Task: estimate the HSE06 result for CuGa2PS2 (space group I-4m2).
Answer: unit cell dimension a 3.791 Å, c 16.25 Å, mass density 4.239 g/cm³, average distance from each atom to its closest neighbor 2.326 Å, smallest first-neighbour distance of sulfur 2.323 Å and first-shell S bond distance (max.) 2.324 Å

Task: estimate the r2SCAN result for Co2WSi3 (space group P-4m2).
Answer: unit cell dimension a 3.846 Å, c 5.434 Å, mass density 7.974 g/cm³ and average distance from each atom to its closest neighbor 2.352 Å

Task: estimate the r2SCAN result for MnZnGa4O8 (space group F-43m) (biaxial ε∥ = -1%, (111) plane).
Answer: unit cell dimension a 8.370 Å, mass density 5.974 g/cm³, average distance from each atom to its closest neighbor 1.983 Å, smallest first-neighbour distance of zinc 1.977 Å, first-shell Zn bond distance (max.) 1.991 Å and ε⊥ (normal to the (111) plane) 0.760 %

Task: estimate the r2SCAN result for In5GaAs2Sb4 (space group Pm).
Answer: unit cell dimension a 7.125 Å, lattice constant b 4.084 Å, c 10.64 Å, mass density 6.870 g/cm³, average distance from each atom to its closest neighbor 2.878 Å and interaxial angle β in the conventional cell 90.29 °

Task: estimate the PBEsol result for InCuO (space group Cmme) (under 2.5 GPa pressure).
Answer: unit cell dimension a 5.968 Å, lattice constant b 8.745 Å, c 3.594 Å, mass density 6.882 g/cm³, average distance from each atom to its closest neighbor 1.988 Å and smallest first-neighbour distance of oxygen 1.827 Å

Task: estimate the PBEsol result for Rh8Ni (space group I4/mmm).
Answer: unit cell dimension a 7.960 Å, c 3.754 Å, mass density 12.31 g/cm³ and average distance from each atom to its closest neighbor 2.645 Å

Task: estimate the PBE+U result for Gd2Ru4Ge5 (space group Cmcm).
Answer: unit cell dimension a 11.21 Å, lattice constant b 6.771 Å and c 11.22 Å

Task: estimate the HSE06+D3 result for C4H6N2S2Sn (space group Pmmn).
Answer: unit cell dimension a 7.836 Å, lattice constant b 9.628 Å, c 5.639 Å, mass density 2.068 g/cm³ and average distance from each atom to its closest neighbor 1.246 Å
Experimentally, C4H6N2S2Sn (Pmmn) has a = 7.769, b = 9.654, c = 5.569 Å (174 K, diffraction, on the paper's own axes).

Q: What does r2SCAN+D3(BJ) give for ZrTi2Se6 (space group C2/m) (biaxial ε∥ = +1%, (001) plane)?
A: The unit cell dimension a is 16.39 Å, the lattice constant b is 3.667 Å, the c is 7.498 Å, the mass density is 5.080 g/cm³, the average distance from each atom to its closest neighbor is 2.566 Å and the smallest first-neighbour distance of selenium is 2.528 Å.

Task: estimate the r2SCAN result for YbRu2O4 (space group P2/m) (remark: doubtful: the cells may differ in a second way, such as a distortion that only some of them made, so their differences needn't come from the stated change).
Answer: unit cell dimension a 5.765 Å and lattice constant b 3.344 Å

Q: What does r2SCAN give for Ti2Rh (space group I4/mmm)?
A: The unit cell dimension a is 3.053 Å, the c is 9.827 Å, the mass density is 7.204 g/cm³ and the average distance from each atom to its closest neighbor is 2.680 Å.
When Ti2Rh (I4/mmm) is measured, a = 3.078, c = 9.882 Å (MoSi2 type). When Ti2Rh (phase not stated) is measured, the density is 6.76 g/cm³.

Task: estimate the PBEsol result for Cr3NbHf2N6 (space group P3m1) (at 2.5 GPa).
Answer: unit cell dimension a 3.067 Å, c 14.32 Å, mass density 9.821 g/cm³, average distance from each atom to its closest neighbor 2.110 Å, smallest first-neighbour distance of niobium 2.193 Å and first-shell Nb bond distance (max.) 2.201 Å

Task: estimate the HSE06 result for CsBi4Te6 (space group C2/m) (biaxial ε∥ = -1%, (100) plane).
Answer: unit cell dimension a 52.44 Å, lattice constant b 4.364 Å, c 14.53 Å, mass density 7.037 g/cm³, average distance from each atom to its closest neighbor 3.100 Å and smallest first-neighbour distance of bismuth 2.965 Å
When CsBi4Te6 (C2/m) is measured, a = 51.92, b = 4.402, c = 14.512 Å (single crystal, 293 K, single-crystal X-ray diffraction, on the paper's own axes). When unstrained CsBi4Te6 (C2/m) is measured, the density is 7.088 g/cm³ (single crystal, 293 K, X-ray density, single-crystal X-ray diffraction).

Q: What does r2SCAN give for MnFe2SiGe (space group P2/m)?
A: The unit cell dimension a is 6.573 Å, the lattice constant b is 3.952 Å, the c is 10.26 Å, the mass density is 6.665 g/cm³, the average distance from each atom to its closest neighbor is 2.418 Å and the interaxial angle β in the conventional cell is 90.11 °.

Task: estimate the r2SCAN+D3(BJ) result for Nb2MoWS6Se2 (space group P1) (biaxial ε∥ = -3%, (001) plane).
Answer: unit cell dimension a 6.217 Å, lattice constant b 6.385 Å, c 6.581 Å, mass density 6.208 g/cm³, average distance from each atom to its closest neighbor 2.427 Å and smallest first-neighbour distance of niobium 2.425 Å

Q: What does PBEsol give for TaMo2O8 (space group C2/m)?
A: The unit cell dimension a is 9.351 Å, the lattice constant b is 5.894 Å, the c is 6.586 Å, the mass density is 4.663 g/cm³, the average distance from each atom to its closest neighbor is 1.811 Å and the interaxial angle β in the conventional cell is 100.7 °.